[PET-OMat-S (machine-learned potential)] Cr₃MoO₁₂ in No. 107 (remark: without LO-TO splitting): top optical phonon = 1021 cm⁻¹
[PET-OMat-S+D3(BJ) (machine-learned potential)] Ga4Te3Se in P3m1 (remark: without LO-TO splitting): top optical phonon = 281 cm⁻¹
[PET-OMat-S (machine-learned potential)] GaBP₂ in No. 160, ε_biax = +1.6% in the (0001) plane (remark: without LO-TO splitting): top optical phonon = 710 cm⁻¹
[GGA-PBE] Zn2CdO3 in Cmc21, +1% biaxial strain in the (001) plane (remark: without LO-TO splitting): top optical phonon = 489 cm⁻¹
[GGA-PBEsol] BSb, sheet, +2% biaxial strain in its plane (remark: without LO-TO splitting): top optical phonon = 662 cm⁻¹
[SevenNet-l3i5 (machine-learned potential)] Ge₂ZrNbO₆ in No. 25 (remark: without LO-TO splitting): top optical phonon = 625 cm⁻¹
[MACE-MPA-0 (machine-learned potential)] Fe₃NiB₄ in No. 44 (remark: without LO-TO splitting): top optical phonon = 708 cm⁻¹
[GGA-PBEsol] thortveitite-type Mg2As2O7 in C2/m, +1.6% uniaxial strain along [100], other dimensions held (remark: without LO-TO splitting): top optical phonon = 957 cm⁻¹ [experiment: unstrained Mg2As2O7 (C2/m): highest zone-centre phonon = 1006 cm⁻¹ (powder, highest infrared absorption maximum)]
[PET-OMat-S (machine-learned potential)] PbSnSSe in No. 123, +2% [110] uniaxial strain, lateral dimensions fixed (remark: without LO-TO splitting): top optical phonon = 94 cm⁻¹
[MACE-MPA-0 (machine-learned potential)] Zn4Ga2O7 in P63/mmc (remark: without LO-TO splitting): top optical phonon = 609 cm⁻¹
[SevenNet-l3i5 (machine-learned potential)] VFe₂Al in No. 225, ε_biax = +1% in the (110) plane (remark: without LO-TO splitting): top optical phonon = 357 cm⁻¹
[MACE-MPA-0+D3(BJ) (machine-learned potential)] Bi2O2Se in I4/mmm, +1.5% uniaxial strain along [001] (remark: without LO-TO splitting): top optical phonon = 433 cm⁻¹